Formula, Space group, System, Method, Mean atomic volume [A^3/atom], observed
AuAg8, I4/mmm, +0.5% biaxial strain in the (001) plane, DFT (PBEsol), 16.7, -
PdTeO3, "P2_1/m, #11", biaxially strained by -1% in the (001) plane, r2SCAN+rVV10, 14.9, -
Au15AgSn4, "P4/mmm, #123", -, HSE06 hybrid DFT, 18.7, -
TlPdF3, "Pm-3m, #221", -, HSE06 hybrid DFT, 15.9, -
Al3Si5N9O, "Pbcm, #57", -, SevenNet-0 (machine-learned potential), 10.5, -
Ir12FeCo2, "I4/m, #87", -, r2SCAN meta-GGA, 13.8, -
Cd2HgZnSe4, Amm2, -, Stillinger-Weber (force field), 26.5, -
Ba2Au2HfS5, C2/m, -, DFT (PBEsol), 23.2, -
LaCu, "P6_3/mmc, #194", -, DFT-LDA, 22.6, -
C28H24N2O4S4, P-1, at 1 GPa, PET-MAD-S 1.6+D3(BJ) (machine-learned potential), 9.5, "C28H24N2O4S4 (P-1) at ambient pressure: volume = 10.78 Å³/atom (296 K, diffraction)"
GdHgAsO, "P4/nmm, #129", -, r2SCAN meta-GGA, 19.5, -
FeSi-type CoGe, -, -, PET-OMat-S (machine-learned potential), 12.5, -
Co2NiAl5, "R-3m, #166", at a pressure of 3 GPa, DFT (PBEsol), 13.2, -
Li2HfF6, "P-31m, #162", -, vdW-DF3-opt2, 11.0, "volume = 11.06 Å³/atom (293 K, diffraction)"
ordered WSe1.5Te0.5, "R3m, #160", -, r2SCAN+rVV10, 21.9, -
NaHoO2, "R-3m, #166", -, PET-OMat-S (machine-learned potential), 14.0, -
1T-SiTe2, -, -, r2SCAN+rVV10, 28.0, -
rock-salt InAs, -, at a pressure of 1 GPa, DFT (PBEsol), 22.3, InAs (F-43m) at ambient pressure: volume = 27.79 Å³/atom (diffraction)
Zr3NbCN3, P4/mmm, -, DFT (PBEsol), 11.6, -
ScIrCoB2, "I-4m2, #119", -, HSE06 hybrid DFT, 11.2, -
CrMoP8, "C2, #5", -, r2SCAN meta-GGA, 15.6, -
In3Ga2As2Sb3, "Cm, #8", -, r2SCAN meta-GGA, 29.9, -
TlTeS, "P2_1/c, #14", -, PET-OMAD-S (machine-learned potential), 27.7, -
Rb3TcO4, "I-42m, #121", uniaxial strain ε = -2% along [100], MACE-MPA-0 (machine-learned potential), 22.2, -
Sn3SeTe2, I4/mmm, +1.5% uniaxial strain along [001], DFT (PBEsol), 29.9, -
C12H24MnN6O2S4, "P2_1/c, #14", -, MACE-MPA-0+D3(BJ) (machine-learned potential), 11.7, "volume = 10.80 Å³/atom (200 K, diffraction)"
TaZr2TiN2, "Amm2, #38", -, WC, 14.2, -
RbAlPH, "P6_3mc, #186", -, r2SCAN meta-GGA, 21.7, -
B7N2P3As2, "R3m, #160", -, DFT (PBEsol), 10.6, -
Ba2MnNbO6, "Fm-3m, #225", "AFM, alternating (001) planes", r2SCAN meta-GGA, 13.3, -
Sn3NO4F3, R3, -, DFT (PBEsol), 16.7, -
TaCoNiPt, "F-43m, #216", -, BLYP, 14.1, -